Calculated properties

| Crystal | Space group | expt. | Functional | Remark | Result |
|---|---|---|---|---|---|
| Cs3Cu2I5 | Pnma | optical gap 4.25 eV (as the lowest-energy peak, at 10 K, by photoluminescence excitation spectroscopy, on a single crystal) | hybrid DFT (HSE06) | - | calculated minimum vertical gap between the valence and conduction bands 3.71 eV |
| TiAu2 | I4/mmm | volume 16.74 Å³/atom (diffraction) | revPBE+D3 | - | atomic volume 16 A^3/atom |
| L12 FePt$_{3}$ | - | formation enthalpy -82.78 kJ/mol (high-temperature direct synthesis calorimetry) | revTPSS | - | formation enthalpy -0.2 eV atom⁻¹ |
| gallium(III) arsenide (GaAs) | - | static permittivity 13.2 (zincblende, 300 K) | DFT-LDA | - | static dielectric constant 16 |
| tetragonal lanthanum oxychloride | - | volume 19.46 Å³/atom (diffraction) | revPBE+D3 | - | atomic volume 19 A^3/atom |
| Er$_{2}$CdS$_{4}$ | Fd$\bar{3}$m, #227 | a = 11.1 Å (experimental value from ICSD) | r2SCAN0 | - | a 11.134 Å |
| Co2MnGe | Fm-3m | - | revPBE | - | atomic volume 12 A^3/atom |
| cubic perovskite potassium nickel trifluoride | - | a = 4.013 Å (E2_1 (perovskite type)) | r2SCAN+rVV10 | - | a 3.977 Å |
| cotunnite (lead dichloride) | Pnma, #62 | formation enthalpy -359 kJ/mol (standard enthalpy quoted from a thermochemical table) | r2SCANh | - | formation enthalpy -1.4 eV atom⁻¹ |
| CsTi3Bi5 | P6/mmm | - | revPBE+D3 | - | a 5.729 Å; lattice parameter c 9.034 Å |
| delafossite CoPdO2 | R-3m | bulk modulus 224 GPa (delafossite, 3rd-order Birch-Murnaghan fit, high-pressure XRD) | PBEsol, Reuss's bound at 300 K, on the crystal relaxed again in that | - | bulk elastic modulus 214 GPa |
| DyVO4 | I41/amd | volume 13.34 Å³/atom (diffraction) | DFT (PBEsol) | - | atomic volume 13 A^3/atom |
| Ba$_{3}$Ta$_{2}$Se$_{9}$ | P2$_{1}$/c, #14 | a = 7.358, b = 12.374, c = 17.593 Å (monoclinic Ba3TM2Se9 type, 273 K, single-crystal XRD, on the paper's own axes) | r2SCAN+D3 | - | a 7.363 Å; lattice parameter b 12.405 Å; lattice parameter c 17.609 Å; lattice angle β 97.37 deg |
| epsilon-iron monosilicide | - | - | r2SCAN+D4 | the highest polar mode's | ω$_{TO}$(Γ) 490 cm^-1 |
| CaSnO3 | Pnma | bulk modulus 163 GPa | DFT (PBE) | - | bulk elastic modulus 143 GPa |
| lutetium monosilicide (LuSi) | Cmcm, #63 | - | MACE-MPA-0 (a learned potential that was trained on PBE), at its own relaxed structure and not DFT's | - | formation enthalpy -0.8 eV atom⁻¹ |
| D88 pentatitanium trisilicide | - | formation enthalpy -579 kJ/mol (hexagonal) | HSE06+D3 | - | formation enthalpy -0.9 eV atom⁻¹ |
| ScAg$_{2}$ | I4/mmm, #139 | a = 3.519, c = 8.992 Å (MoSi2 type) | optB88-vdW | - | a 3.555 Å; lattice parameter c 8.901 Å |
| Ga$_{2}$Sn$_{2}$S$_{5}$ | Pna2$_{1}$, #33 | a = 12.41, b = 6.22, c = 10.88 Å (diffraction, on the paper's own axes) | r2SCAN0 | - | a 12.517 Å; lattice parameter b 6.309 Å; lattice parameter c 10.989 Å |
| CoS2 | Pa-3 | - | BLYP | - | elastic stiffness constant C$_{33}$ 151 GPa; elastic stiffness constant C$_{44}$ 60.8 GPa; elastic stiffness constant C$_{66}$ 60.8 GPa |
| chromic oxide (Cr$_{2}$O$_{3}$) | R$\bar{3}$c, #167 | formation enthalpy -1134.7 kJ/mol (eskolaite, 298 K) | vdW-DF3-opt2 | - | formation enthalpy -2.2 eV atom⁻¹ |
| barite-type lead sulphate | - | - | HSEsol | - | calculated energy gap 5.5 eV |
| filled skutterudite LaRu$_{4}$P$_{12}$ | - | - | rev-vdW-DF2 | - | formation enthalpy -0.7 eV atom⁻¹ |
| hexagonal chromium monohydride | P6$_{3}$/mmc, #194 | formation enthalpy -6 kJ/mol (298 to 423 K) | rev-vdW-DF2 | - | formation enthalpy 0.0 eV atom⁻¹ |
| rock-salt sodium bromide | - | bulk modulus 19.9 GPa (NaCl structure, 298 K, adiabatic) | r2SCANh | - | bulk elastic modulus 22 GPa |
| B1 calcium selenide | - | bulk modulus 52 GPa (298 K, isothermal) | DFT (PBE) | - | bulk elastic modulus 48 GPa |
| zinc-blende CdS | F-43m | CdS (P63mc): Debye temperature 210 K (300 K); CdS (wurtzite, P63mc): longitudinal speed of sound 4.24 km/s, transverse speed of sound 1.84 km/s | DFT-LDA | - | longitudinal acoustic velocity (v$_{L}$) 4.29 km s⁻¹; speed of sound (shear) 1.92 km s⁻¹; Debye temperature θ$_{D}$ 221 K |
| platinum diselenide (PtSe$_{2}$) | P$\bar{3}$m1, #164 | - | r2SCAN+rVV10 | - | formation enthalpy -0.4 eV atom⁻¹ |
| InAlP$_{2}$ | I$\bar{4}$2d, #122 | Al0.5In0.5P (alloy, F-43m): smallest direct gap 2.69 eV (film, 5 K) | PBE+D3 | - | calculated minimum vertical gap between the valence and conduction bands 1.70 eV |
| cubic europium difluoride | - | - | HSEsol | in its own antiferromagnetic order | magnetization M 0.0 μB per atom |
| lacunar spinel GaV$_{4}$S$_{8}$ | F$\bar{4}$3m, #216 | - | LAK | - | formation enthalpy -1.1 eV atom⁻¹ |
| copper (Cu) | - | volume 11.83 Å³/atom (diffraction) | optB88-vdW | - | atomic volume 12 A^3/atom |